DFT results

α-germanium selenide in Pnma, free-standing 2D crystal, 4 layers; HSE06@PBE; calculated direct band gap 1.371 eV; vs experimental value: GeSe (Pnma): smallest direct gap 1.52 eV (nanostructure, 4 layers, diffuse reflectance)
β-germanium nitride, (0001) face, 4.6 Å film; DFT (PBE); calculated direct band gap 0.395 eV
CaF2 (calcium fluoride), thin (111)-oriented layer, about 9 Å thick, with Cl for the outermost F; HSE06 hybrid DFT; calculated direct band gap 6.911 eV
MgO (magnesium oxide), (110) face, 9.0 Å film; PBEsol+D3(BJ); calculated direct band gap 2.057 eV; vs experimental value: bulk MgO (rocksalt, Fm-3m): band gap 7.77 eV (300 K)
CdMg2O4Zn in R-3m; DFT (PBEsol); calculated direct band gap 1.778 eV
ZnSnO3 (zinc metastannate) in C2/m; HSE06@PBE; calculated direct band gap 2.374 eV; vs experimental value: ZnSnO3 (R-3): band gap 3.7 eV (powder, optical absorption)
GeO4Si in Cmmm; HSEsol; calculated direct band gap 4.519 eV
rhombohedral antimony selenide, free-standing 2D crystal, 1 layer; HSE06 hybrid DFT; calculated direct band gap 1.223 eV; vs experimental value: bulk Sb2Se3 (phase not stated): smallest direct gap 1.17 eV (polycrystal, stoichiometric)